Benchmark for NaOCN (R3m)

### Volume
| source | value | notes |
|---|---|---|
| r²SCAN | 13.79 Å³/atom | calculated |
| HSE06 | 14.48 Å³/atom | calculated |
| SevenNet-l3i5 (machine-learned potential) | 14.77 Å³/atom | calculated |
| PET-OMat-S (machine-learned potential) | 14.83 Å³/atom | calculated |
| SevenNet-0 (machine-learned potential) | 14.73 Å³/atom | calculated |
| PET-MAD-S 1.6 (machine-learned potential) | 13.93 Å³/atom | calculated |
| LDA | 12.92 Å³/atom | calculated |
| PBEsol | 14.19 Å³/atom | calculated |
| vdW-DF | 14.86 Å³/atom | calculated |
| SCAN | 13.52 Å³/atom | calculated |
| AM05 | 14.8 Å³/atom | calculated |
| PBE | 14.87 Å³/atom | calculated |
| PBE0 | 14.46 Å³/atom | calculated |
| HSE06+D3 | 13.65 Å³/atom | calculated |
| lab | 13.93 Å³/atom | diffraction |

### Lattice constant c
| source | value | notes |
|---|---|---|
| LDA | 14.95 Å | calculated |
| r²SCAN | 15.07 Å | calculated |
| PBE | 15.19 Å | calculated |
| HSE06 | 15.1 Å | calculated |
| PBEsol | 15.1 Å | calculated |
| lab | 15.1 Å | - |

### Formation energy
| source | value | notes |
|---|---|---|
| revPBE | -0.942 eV/atom | calculated |
| vdW-DF2 | -1.234 eV/atom | calculated |
| PBE | -0.953 eV/atom | calculated |
| MACE-MPA-0 (machine-learned potential) | -1.084 eV/atom | calculated |
| HSE06 | -0.988 eV/atom | calculated |
| PBE0 | -0.962 eV/atom | calculated |
| SCAN | -1.09 eV/atom | calculated |
| RPA@r²SCAN | -1.033 eV/atom | calculated |
| WC | -0.951 eV/atom | calculated |
| r²SCAN | -1.044 eV/atom | calculated |
| r²SCAN+rVV10 | -1.059 eV/atom | calculated |
| LDA | -1.062 eV/atom | calculated |
| rev-vdW-DF2 | -1.01 eV/atom | calculated |
| PBEsol | -0.966 eV/atom | calculated |
| lab | -405 kJ/mol, or -1.05 eV/atom | formation enthalpy, 298.15 K, critically evaluated thermochemical data |